Calculated properties

## TiBr₄ (C2/c, no. 15), -1.2% (001) biaxial strain
LDA results
calculated band-gap energy: 1.5 eV

## MoReS2Te2 (Imm2)
WC results
calculated band-gap energy: 0.0 eV

## CdCl2-type NiCl₂ (R3̄m, no. 166)
HSEsol results
calculated band-gap energy: 3.8 eV
observed: band gap 4.7 eV

## Cs2LiLaF6 (Fm-3m)
BLYP results
calculated band-gap energy: 6.4 eV

## ScTaO4 (P-4m2), at 4.5 GPa
GGA-PBEsol results
calculated band-gap energy: 2.5 eV

## HfSn₃O₈ (Pmmm, no. 47), [100]–[001] shear strain: +2.25%
GGA-PBE results
calculated band-gap energy: 1.3 eV

## spinel CdCr2Se4 (Fd-3m), +1% uniaxial strain along [111]
WC results
calculated band-gap energy: 0.5 eV
observed: unstrained CdCr2Se4 (Fd-3m): band gap 1.16 eV (20 K)

## Hf₄ZrW₃C₈ (Cm, no. 8), -1.2% (001) biaxial strain
GGA-PBEsol results
calculated band-gap energy: 0.0 eV